CdB2HfO6 (space group R-3), at 3 GPa by PBE → calculated band-gap energy 4.18 eV
hexagonal AlO₃Y, -1.6% strain applied along the [11̄00] axis by MACE-MPA-0+D3(BJ) (machine-learned potential) → ΔE vs. the undeformed cell 1.444 meV per atom, uniaxial stress (+ tensile, − compressive) -2.442 GPa
tetra-auricupride (AuCu), -1% isotropic strain within the (001) plane by PBE → V/N 14.9 Å3/atom [expt.: unstrained AuCu (P4/mmm): volume = 14.39 Å³/atom (diffraction)]
C₅Si₅SnTi (space group P3m1) by PBE → calculated band-gap energy 0.00 eV
NbP (space group P6₃/mmc), initially NiAs-type by PBE (remark: doubtful: it includes the strain energy of another functional's geometry) → formation energy per atom -0.97 eV/atom
MoW (space group P4/mmm), using the WRu cell parameters by RPBE (remark: without LO-TO splitting) → highest-frequency Γ mode without LO–TO splitting 246 1/cm
MgCdCl4, sheet, +2% uniaxial strain in its plane, at right angles to a shortest lattice vector, other dimensions held by HSE06@PBE → calculated E_g (direct) 5.791 eV
AgAu₂N (space group P4/mmm), -0.5% isotropic strain within the (001) plane by PBE (remark: without LO-TO splitting) → highest-frequency Γ mode without LO–TO splitting 494 1/cm
ZrTaC2 (space group R-3m), +4.5% shear strain between [1-100] and [0001] by CHGNet 0.3.0 (machine-learned potential) → ΔE vs. the undeformed cell 6.202 meV per atom, shearing stress 3.975 GPa
N₄Sc₃Ti (space group Pm3̄m), using the YSc₃N₄ cell parameters by PBE → mean density of states in a window of roughly ±0.2 eV centred on E_F 0.204 states/eV per atom, G_VRH 115.2 GPa, Young's modulus (Voigt–Reuss–Hill average) 263.6 GPa, elastic stiffness c11 225.2 GPa, elastic stiffness c12 72.50 GPa, elastic stiffness c44 151.8 GPa
TiSiO4 (space group P2) by PBEsol → V/N 15.9 Å3/atom
Co2PdNi3 (space group P3m1) by WC → magnetic moment 0.94 Bohr magnetons per atom
Nb₄Ru₅Ti (space group P4/mmm), [001]–[100] shear strain: +5.4% by rSCAN → mean density of states in a window of roughly ±0.2 eV centred on E_F 0.920 states/eV per atom
w-BN (space group P6₃mc), -2.25% biaxial strain in (0001), no Poisson relaxation by PBE (remark: without LO-TO splitting) → highest-frequency Γ mode without LO–TO splitting 1144 1/cm [expt.: unstrained BN (hexagonal, AA' stacking, P63/mmc): highest zone-centre phonon = 1366 cm⁻¹ (Raman spectroscopy)]
rutile-type CoF₂, -1.5% isotropic strain within the (001) plane by PBEsol → out-of-plane strain normal to (001) 1.481 %
I₂Sr (space group Fm3̄m), +3% isotropic strain within the (001) plane by PBE → hole effective mass m_h* harmonically averaged over directions 0.630 mₑ, ΔE vs. the undeformed cell 10.40 meV per atom, mean in-plane stress σ_∥ (positive = tensile) 1.437 GPa